First-principles data

tetragonal SrAl4 [I4/mmm, tetragonal], ε = +3% along [001], all other strain components zero by DFT-r2SCAN (remark: doubtful) → density of states within about 0.2 eV of the Fermi level 0.236 states/eV per atom
trigonal GaAl2N3 [P3m1, trigonal] by DFT-PBE → shear modulus (Hill average) 113.7 GPa, Young's modulus (Hill average) 283.5 GPa, elastic constant C11 375.3 GPa, elastic constant C12 109.4 GPa, elastic constant C13 74.98 GPa
orthorhombic ordered PbZr0.5Ti0.5O3 [Amm2, orthorhombic], -2% [010] uniaxial strain by DFT-PBE (remark: doubtful) → hole mass (harmonic mean over directions) 0.603 m_e
tetragonal LaSc [P4/mmm, tetragonal], biaxially strained by -2% in the (001) plane by DFT-PBEsol → density of states within about 0.2 eV of the Fermi level 1.108 states/eV per atom, mean Fermi velocity 3.842 10⁵ m/s
TiN by DFT (LDA) → bulk modulus 321 GPa [experimental value: bulk modulus = 288 GPa (rock salt (B1))]
CaBaTi2O6 [P4/mmm] by DFT-PBE (remark: doubtful) → hole mass (harmonic mean over directions) 1.184 m_e
orthorhombic NbWCN [Pmm2, orthorhombic], biaxially strained by -1.5% in the (010) plane by DFT-r2SCAN → density of states within about 0.2 eV of the Fermi level 0.103 states/eV per atom, energy relative to the unstrained cell 12.74 meV/atom, mean in-plane stress, positive in tension -12.93 GPa
trigonal ordered MoS1.5Se0.5 [P3m1, trigonal], +2.4% [11-20] uniaxial strain by GFN1-xTB (tight binding) (remark: doubtful: it relaxed to a cell whose proportions differ from the given one's by over 8%) → theoretical band gap 0.64 eV [experimental value: MoS1.5Se0.5 (alloy, P63/mmc): optical gap = 1.79 eV (1 layer, photoluminescence)]
orthorhombic Sn2ZnO3 [Cmm2, orthorhombic] by r2SCAN+D3(BJ) → volume 16.9 Å³ per atom
V7FeO12F4 [Amm2] by PBE+U → volume 11.1 Å³ per atom
cubic Cu2O [Pn-3m, cubic], biaxially strained by +1.5% in the (001) plane by rigid-ion Morse (force field) (remark: without LO-TO splitting) → top optical phonon 720 cm⁻¹ [experimental value: unstrained Cu2O (cuprite, Pn-3m): highest zone-centre phonon = 605 cm⁻¹ (single crystal, infrared reflectance with Kramers-Kronig transformation)]
monoclinic Ge2Si [C2/m, monoclinic], biaxially strained by +1% in the (001) plane by SCAN → volume 22.1 Å³ per atom
orthorhombic MnS [Cmc21, orthorhombic], +1% [001] uniaxial strain by DFT-PBEsol → longest distance from Mn to its first shell of neighbours 2.332 Å, mean transverse strain -0.448 %
cubic Mg4ReN4 [P-43m, cubic] by DFT-PBEsol → density of states within about 0.2 eV of the Fermi level 0.540 states/eV per atom, spin polarisation near the Fermi level 40.03 %, largest spin moment on one atom 1.140 μB
CuF2 [P42/mnm] by DFT-PBEsol → density of states within about 0.2 eV of the Fermi level 1.069 states/eV per atom
zinc blende ScN by r2SCANh → theoretical band gap 3.53 eV [experimental value: ScN (Fm-3m): band gap = 0.9 eV]